## wurtzite CdTe (P63mc)
revTPSS results
theoretical VBM–CBM gap: 0.94 eV
expt.: CdTe (P63mc): band gap = 1.47 eV (film, UV-Vis absorption)

## BaBiNaO6Ti (F-43m), -2% uniaxial strain along [001]
PBEsol results
average volume per atom: 13.2 Å³/atom

## indium gallium aluminum arsenide InGa2AlAs4 (Pm), +2.4% uniaxial strain along [010], other dimensions held
PBEsol results
average distance from each atom to its closest neighbor: 2.485 Å
minimum first-shell coordination distance d_min of As: 2.454 Å
longest As bond length in the first coordination shell: 2.632 Å

## SnGe4STe4 (R3m), +1.5% biaxial strain in the (11-20) plane
r²SCAN+rVV10 results
remark: doubtful
mh* (harmonic average over directions): 0.179 m₀

## NbSTe (P-6m2)
PBE+D3(BJ) results
average DOS within approximately ±0.2 eV of the Fermi level: 1.160 states/eV per atom

## zinc cadmium telluride ZnCd5Te6 (P31m), -1% biaxial strain in the (0001) plane
Stillinger-Weber (force field) results
E_strain: 1.734 meV atom⁻¹
average in-plane stress (tensile positive): -0.847 GPa

## tin sulfide SnS (Fm-3m), on the lattice of PbS
LDA (VWN)+SOC results
remark: doubtful: the gap is so narrow that the bands may be crossed or inverted
theoretical direct gap Eg,dir: 0.111 eV
expt.: unstrained SnS (α, orthorhombic): smallest direct gap = 1.3 eV

## Al3As2P (Imm2), -1% uniaxial strain along [010]
PBEsol results
remark: without LO-TO splitting
top zone-centre optical mode: 421 cm^-1

## InSbTe3 (Immm), at 4 GPa
PBE results
remark: doubtful
average DOS within approximately ±0.2 eV of the Fermi level: 0.361 states/eV per atom

## Pt2SSe7V2 (P3m1)
LDA results
magnetic moment: 0.21 μB/atom

## gallium telluride GaTe, two-dimensional crystal
MS2 results
minimum optical phonon frequency ω_min at the Γ point (imaginary modes negative): 44.57 cm^-1

## GeHfO8Si2 (P3m1)
PET-OMat-S (machine-learned potential) results
minimum optical phonon frequency ω_min at the Γ point (imaginary modes negative): -122.7 cm^-1